{"compound": "PtHg2", "space_group": "P4/mmm, No. 123", "method": "DFT-PBEsol", "formation energy [eV atom⁻¹]": -0.11, "experiment": "formation enthalpy -44.4 kJ/mol (quoted)"}
{"compound": "MoZnGa2Ge", "space_group": "C2/m, No. 12", "method": "DFT-r2SCAN", "cell volume per atom [Å^3/atom]": 19.8}
{"compound": "Cs4Cd2GeSiTe8", "space_group": "Cc", "method": "DFT-HSE06", "calculated Eg (direct) [eV]": 1.33}
{"compound": "ordered Ta0.5Nb0.5OI2", "space_group": "P1, No. 1", "method": "DFT-r2SCAN", "ε_elec from r2SCAN": 6.56}
{"compound": "PdBi2", "space_group": "Fm-3m, No. 225", "system": "spin-orbit: if heavy", "method": "Allen and Dynes's formula (on r²SCAN's linear response, with PBEsol's spin-orbit correction)", "r2SCAN-based isotropic Migdal–Eliashberg critical temperature corrected for spin-orbit interaction where applicable [K]": 0.3, "anisotropic Migdal–Eliashberg critical temperature Tc (r²SCAN, SOC-corrected where applicable) [K]": 0.3, "clean-limit coherence length (r2SCAN, with any SOC correction) [nm]": 2280}
{"compound": "BeInAsTe", "space_group": "R3m, No. 160", "method": "DFT-HSE06", "calculated Eg (direct) [eV]": 1.63}
{"compound": "Nb2CS2", "space_group": "R-3m", "method": "DFT-r2SCAN", "bulk modulus B [GPa]": 55}
{"compound": "In8Pb2Bi", "space_group": "C2/m, No. 12", "method": "DFT-r2SCAN", "net magnetic moment μ [μB/atom]": 0.00}
{"compound": "ordered Ge0.9Si0.1", "space_group": "I-4, No. 82", "system": "temperature: 300", "method": "DFT-HSE06", "highest principal lattice thermal conductivity at 300 K from the Peierls–Boltzmann equation with the HSE06 hybrid functional [W/(m K)]": 44.43, "isotropic average of κl at 300 K in the absence of isotopic disorder (HSE06 Boltzmann transport calculation) [W/(m K)]": 48.75, "four-phonon scattering fraction for heat-carrying phonons at 300 K (BTE, HSE06) [%]": 6.2, "mean free path above which phonons carry half of the heat at 300 K (Boltzmann transport, HSE06) [nm]": 513.5, "300 K lattice thermal conductivity (LTC) along a from the Peierls–Boltzmann equation using HSE06 [W/(m K)]": 44.43, "BTE-calculated LTC along the b axis at 300 K using HSE06 [W/(m K)]": 44.43}
{"compound": "Bi2In2Te5", "space_group": "P-3m1", "method": "vdW-DF-cx", "net magnetic moment μ [μB/atom]": 0.00}
{"compound": "La3ThP4", "space_group": "Pm-3m, No. 221", "method": "DFT-r2SCAN", "formation energy [eV atom⁻¹]": -1.82}
{"compound": "Zn3SiO5", "space_group": "P21", "method": "r²SCAN, harmonic", "minimum optical phonon frequency at q = 0 (r2SCAN, imaginary given as negative) [cm-1]": 50, "highest zone-centre mode frequency from r²SCAN, neglecting LO–TO splitting [cm-1]": 1015, "lowest phonon frequency at cell-doubling wave vectors from r2SCAN (negative values denote imaginary modes) [cm-1]": 28, "r2SCAN most negative phonon frequency (0 if no imaginary modes) [cm-1]": 0, "maximum phonon wavenumber at the r2SCAN level [cm-1]": 1016, "⟨ωph⟩ (r2SCAN) [cm-1]": 402}